DFT results

- LiMn2Si2Te6 in P-31c: r2SCAN formation energy -0.39 eV/atom
- La₂Pd₈Si₃As₂ in Cmce: r2SCAN formation energy -0.85 eV/atom
- FeNiAl₂ in P4/mmm: r2SCAN formation energy -0.47 eV/atom; vs experiment: AlFe0.5Ni0.5 (alloy, Pm-3m): formation enthalpy -89 kJ/mol (high-temperature direct synthesis calorimetry)
- Nd₂Ni₂In in Immm: r2SCAN formation energy -0.42 eV/atom
- Ba2NiIrO6 in P-6m2: r2SCAN+U formation energy -1.92 eV/atom
- SnPBr in P4₁: PBEsol formation energy -0.36 eV/atom
- Li₆MgCd₃Sb₂O₁₂ in P2: r2SCAN formation energy -1.89 eV/atom
- Mo₃Te₃S in R3̄: r2SCAN formation energy -0.41 eV/atom